face-centered cubic palladium (111) surface, 8.9 Å slab
functional: GGA-PBEsol
work function: 5.37 eV
expt.: work function 5.55 eV ((111) face)

indium monotelluride, mercury atom occupying an indium lattice site in a sheet, site fraction 1/18
functional: GGA-PBEsol
remark: doubtful
work function: 5.13 eV

lithium antimonate [#148]
functional: PBE+D3(BJ)
remark: doubtful
hole effective mass (harmonic mean over directions): 3.611 m_e

B1 hafnium mononitride (110) surface, 8.0 Å slab
functional: GGA-PBE
E_surf: 2.68 J m-2

HfZrGeSiO8 [#82]
functional: GGA-PBEsol
theoretical E_g: 4.11 eV

MoSSe [#156], neutral vacancy on the selenium sublattice (site 2 of 4), 36-atom supercell
functional: HSE06@PBE
theoretical max. energy gap near E_F: 0.833 eV
theoretical energy gap between occupied and unoccupied states: 0.833 eV
expt.: MoSSe (P3m1): optical gap 1.78 eV (film, 1 layer, 0 K, photoluminescence of the neutral exciton)

CaBAs (010) surface [#12], 5.3 Å slab
functional: r2SCAN meta-GGA
work function: 3.16 eV

In2TeS2 [#9]
functional: GGA-PBEsol
electron effective mass m*: 0.13 m_e

ScGaAl2N4 [#99]
functional: PET-OMAD-S (machine-learned potential)
volume per atom: 9.4 Å^3/atom

B2 AgY
functional: r2SCAN meta-GGA
density of states within about 0.2 eV of the Fermi energy: 0.596 states/eV per atom
avg. Fermi velocity v_F: 6.012 10⁵ m/s

LuInScAlO6 [#146]
functional: HSE06 hybrid DFT
theoretical E_g: 5.30 eV

TiMoN2 [P3m1], neutral Mo vacancy (site 2 of 2), 32-atom cell, from the pure elements
functional: r2SCAN+rVV10
remark: doubtful: it includes the strain energy of another functional's geometry
E_f: 1.13 eV

MoGeSi [I4mm], neutral Mo vacancy, 27-atom cell
functional: GGA-PBEsol
density of states within about 0.4 eV of the Fermi energy: 0.183 states/eV per atom

Sr2ZrTiO6 [#87]
functional: GGA-PBE
theoretical E_g: 2.68 eV

Cd3HgZn2Se6 [#156], neutral vacancy on the cadmium sublattice (site 3 of 3), 36-atom supercell
functional: r2SCAN meta-GGA
remark: doubtful: the moment doesn't fit the electron count, so bands are partly filled on this k-mesh
theoretical max. energy gap near E_F: 0.676 eV
theoretical energy gap between occupied and unoccupied states: 0.000 eV

In5As4Sb (100) surface [#119], 4.4 Å slab
functional: MACE-MPA-0 (machine-learned potential)
E_surf: 0.38 J m-2

NiPS4 [#12], ultrathin sheet, 2-layer slab
functional: HSE06 hybrid DFT
max. atomic spin moment m_s: 1.176 Bohr magnetons

Zn3CdHg2S6 [#1]
functional: PBE+D3(BJ)
remark: doubtful: it includes the strain energy of another functional's geometry
ΔH_f: -0.63 eV atom⁻¹

SnCuO2 [#99]
functional: PBE+D3
theoretical E_g: 0.00 eV

In3GaP4 (010) surface [#8], 10.2 Å slab
functional: r2SCAN+rVV10
ionization potential: 5.45 eV

MgZnO2, (010) film, about 11 Å thick ({10-10} on the underlying hexagonal axes), with Sn for the outermost Mg
functional: MS2
ionization potential: 5.57 eV

Co4Pt2Ni [#12]
functional: MACE-MPA-0 (machine-learned potential)
ΔH_f: -0.01 eV atom⁻¹

SnGeSe4, indium atom occupying a germanium lattice site in a sheet, x_In = 25%
functional: GGA-PBE
work function: 5.91 eV

ThTl3, (111) film, about 11 Å thick
functional: GGA-PBEsol
remark: doubtful
density of states within about 0.2 eV of the Fermi energy: 0.436 states/eV per atom

Pt3Zn2Ni [#12]
functional: GGA-PBE
ΔH_f: -0.40 eV atom⁻¹

Hf3CN2 [#164]
functional: r2SCAN meta-GGA
density of states within about 0.4 eV of the Fermi energy: 0.240 states/eV per atom

Re3Ni (0001) surface [#194], 8.7 Å slab
functional: PET-OMat-S (machine-learned potential)
E_surf: 2.77 J m-2

CeAuSb2 [#129]
functional: GGA-PBEsol
volume per atom: 23.8 Å^3/atom

TlCuZrN2 [P-4m2]
functional: DFT-LDA
theoretical energy gap between occupied and unoccupied states: 0.000 eV

Ga2AlB2P5 [Cm], Sn substituting for P (next to 4 Ga), 1 in 15
functional: GGA-PBE
lattice parameter a: 6.292 Å
unit cell dimension b: 3.635 Å
unit cell dimension c: 15.43 Å
mean distance between the dopant and its 4 nearest neighbours: 2.510 Å
change in cell volume per atom: 2.385 %

Cd2SSe [#156], neutral vacancy on the selenium sublattice, vs. pure elements, 36 atoms/cell
functional: PET-OMAD-S (machine-learned potential)
E_f: 2.43 eV

NaCl-type lithium bromide (001) surface, 10.8 Å slab
functional: HSE06@PBE
electron affinity χ: 1.34 eV